{"formula": "hexagonal In3PdRh2Mg3", "sg": "P-62m", "xc": "PBEsol", "volume per atom [Å³ per atom]": 17}
{"formula": "trigonal SnCsO6I", "sg": "P312", "xc": "LAK", "volume per atom [Å³ per atom]": 18}
{"formula": "Hg4SiGe3Te4", "sg": "P3m1", "case": "-2.25% biaxial strain in the (0001) plane", "xc": "r2SCAN", "volume per atom [Å³ per atom]": 28}
{"formula": "rhombohedral Al3InSb4", "sg": "R3m", "xc": "r2SCAN", "volume per atom [Å³ per atom]": 31}
{"formula": "hexagonal In2CoZr6", "sg": "P-62m", "xc": "r2SCAN", "volume per atom [Å³ per atom]": 22}
{"formula": "tetragonal Hf2CuAs3", "sg": "P-4m2", "xc": "N12", "volume per atom [Å³ per atom]": 17}
{"formula": "rhombohedral La2OCl", "sg": "R-3m", "xc": "LAK", "volume per atom [Å³ per atom]": 22}
{"formula": "monoclinic Mg5AsP7", "sg": "Cm", "xc": "PET-OMat-S (machine-learned potential)", "volume per atom [Å³ per atom]": 19}
{"formula": "orthorhombic cobalt arsenic sulfide", "sg": "Pmn21", "experimental value": "CoAsS (Pca21): volume 14.51 Å³/atom (diffraction)", "xc": "LDA", "volume per atom [Å³ per atom]": 14}
{"formula": "rhombohedral SnIn2CaO6", "sg": "R3", "xc": "HSE06", "volume per atom [Å³ per atom]": 13}
{"formula": "trigonal RuLiF6", "sg": "P312", "xc": "r2SCAN", "volume per atom [Å³ per atom]": 12}
{"formula": "triclinic ZrSnSiGeO7", "sg": "P1", "xc": "HSE06", "volume per atom [Å³ per atom]": 13}
{"formula": "CsInSe", "sg": "C2/m", "xc": "r2SCAN", "volume per atom [Å³ per atom]": 42}
{"formula": "orthorhombic NiCuBa2Ge6", "sg": "Amm2", "case": "at 4 GPa", "xc": "r2SCAN", "volume per atom [Å³ per atom]": 20}
{"formula": "cubic RhPSe", "sg": "P213", "xc": "vdW-DF2", "volume per atom [Å³ per atom]": 19}
{"formula": "tetragonal RhCoBaGe2", "sg": "I-4m2", "xc": "PBEsol", "volume per atom [Å³ per atom]": 20}